First-principles data

Task: estimate the LAK result for ordered Mg₀.₅Zn₀.₅Te [P4̄m2] (-3% biaxial strain parallel to (001)).
Answer: E_strain 11.86 meV per atom and mean biaxial stress (tension positive) -1.890 GPa

Task: estimate the PET-OMAD-S (machine-learned potential) result for geikielite (MgTiO3) [R-3].
Answer: polycrystalline shear modulus in the Voigt-Reuss-Hill approximation 87.27 GPa, modulus of elasticity (Hill average) 223.2 GPa, C11 320.7 GPa, C12 140.6 GPa, C13 90.31 GPa and C33 253.5 GPa

Task: estimate the PBEsol result for CdZn₂Se₂Te [P3m1].
Answer: ΔE_f -0.53 eV/atom

Task: estimate the PET-OMAD-S (machine-learned potential) result for Li₂RhIn [F4̄3m] (remark: without LO-TO splitting).
Answer: top zone-centre optical mode 388 cm-1

Q: What does r2SCAN give for ZnPt [P6̄m2] (constrained to the LiPt lattice)?
A: The min. optical phonon freq. at Γ (imag. as negative) is 118.8 cm-1, the basal-plane resistivity due to electron-phonon scattering at room temperature is 6.309 uOhm cm, the phonon-limited resistivity along the c axis at room temperature is 4.066 uOhm cm and the electronic MFP λ_e (T = 300 K) is 15.10 nm.

Q: What does HSE06 give for cubic CdTe (-1.5% biaxial strain parallel to (110))?
A: The computed smallest valence-to-conduction band gap at the same k-point is 1.309 eV.
As measured, unstrained CdTe (F-43m) has a band gap of 1.45 eV (298 K).

Q: What does PBEsol give for CaMg₂Sb₂ [P3̄m1] (pressurized to 1 GPa)?
A: The min. optical phonon freq. at Γ (imag. as negative) is 79.89 cm-1, the isotropic average of the lattice thermal conductivity tensor at room temperature is 5.701 W m-1 K-1, the lattice contribution to the thermal conductivity normal to the c axis at room temperature is 5.642 W m-1 K-1, the c-axis component of the lattice thermal conductivity tensor at room temperature is 5.817 W m-1 K-1 and the isotropic average of the lattice thermal conductivity tensor at room temperature in the absence of isotopic disorder is 5.770 W m-1 K-1.
As measured, CaMg2Sb2 (P-3m1) at ambient pressure has a thermal conductivity of 4.55 W/(m K) (polycrystal, 295 K, laser flash).

Task: estimate the TPSS result for cubic ZnS ((001) biaxial strain, ε_∥ = +3%, ε_⊥ = 0).
Answer: hole effective mass (harmonic mean over directions) 0.404 m_0, E_strain 6.911 meV per atom and mean biaxial stress (tension positive) 4.234 GPa
In the lab, unstrained ZnS (zincblende, F-43m) shows a hole mass of 0.59 m_e (300 K).

Task: estimate the PBEsol result for TiRh₂In [Fm3̄m].
Answer: volume 15.3 A^3/atom

Task: estimate the PET-OMAD-S (machine-learned potential) result for Li4Zn4P3N [P-43m].
Answer: maximum zone-centre phonon frequency ω_max of the modelled cell 425.6 cm-1

Q: What does PBE give for YSi2 [R-3m] (on the lattice of CaSi2)?
A: The computed energy gap is 0.00 eV.
As measured, unstrained YSi2 (phase not stated) has a band gap of 0 eV (metallic, no gap).

Task: estimate the PET-OMAD-S (machine-learned potential) result for GaSb-I (pressurized to 3 GPa).
Answer: volume 27.0 A^3/atom